Computed values

According to PET-MAD-S 1.6 (machine-learned potential), MgCd2S3 (P63mc) (+1% biaxial strain in the (10-10) plane) has a volume of 24.7 Å³ per atom.
At the DFT (PBEsol) level, the lead vanadium nitride PbVN$_2$ (R$\bar{3}$m, no. 166) shows a volume of 12.5 Å³ per atom.
At the HSE06 hybrid DFT level, Ti$_2$Si$_3$C$_5$ (P3m1, no. 156) (at 5 GPa) shows a theoretical band gap of 2.03 eV.
According to BLYP, the titanium tungsten niobium silicide TiW$_2$NbSi$_4$ (Pmm2, no. 25) (uniaxial [010] strain of -1%) (remark: doubtful: it relaxed to a cell whose proportions differ from the given one's by over 8%) has a density of states within about 0.2 eV of the Fermi level of 0.578 states/eV per atom, an energy relative to the unstrained cell of 0.200 meV/atom and a uniaxial stress, positive in tension of -0.457 GPa.
According to DFT (PBEsol), α-cristobalite SiO2 (P41212) (at 4 GPa) has a lowest optical phonon at the zone centre (negative if imaginary) of 80.42 cm⁻¹ and a mean electronic relative permittivity of 2.553. As measured, SiO2 (P41212) at ambient pressure has an electronic permittivity of 2.21 (in the basal plane).
At the DFT (PBEsol) level, thortveitite (Sc$_2$Si$_2$O$_7$) (C2/m, no. 12) shows a shear modulus (Hill average) of 72.78 GPa, a Young's modulus (Hill average) of 190.7 GPa, a Poisson's ratio (Hill average) of 0.310, a longitudinal speed of sound in a polycrystal of 8.811 km/s and a transverse speed of sound in a polycrystal of 4.626 km/s. In experiments on it, the Young's modulus is 229 GPa (beta (type C), ceramic, 300 K, nanoindentation).
According to SCAN, the sodium copper fluoride Na$_2$CuF$_4$ (P2$_1$/c, no. 14) (uniaxial [010] strain of +3%) has a net magnetic moment of 0.14 μB per atom.
According to PBE0, the cadmium nickel chloride CdNiCl$_4$ (C2/m, no. 12) (uniaxial [010] strain of -1.2%) has a theoretical band gap of 5.08 eV.